First-principles data

crystal & symmetry & expt. & method & result \\
\hline
CuSc & Cmcm, no. 63 & CuSc (CsCl type, Pm-3m): band gap = 0 eV (a metal, no gap) & DFT-r2SCAN & calculated band gap 0.00 eV \\
Cl$_{2}$Cu$_{3}$O$_{4}$Sr$_{2}$ & I4/mmm, no. 139 & ordered moment = 0.8 μB (single crystal, for Cu, 10 K, neutron diffraction) & DFT-HSE06 & sizes of the largest moments within atomic spheres (Cu) 0.72 μB \\
InSbSn & P3m1, no. 156 & - & r2SCAN+rVV10 & states at Fermi level with spin-orbit coupling 0.36 per eV per atom \\
Fe$_{2}$NiTa & P4/mmm, no. 123 & - & DFT-r2SCAN & permittivity at 633 nm (ε1) 12; permittivity at 633 nm (ε2) 28 \\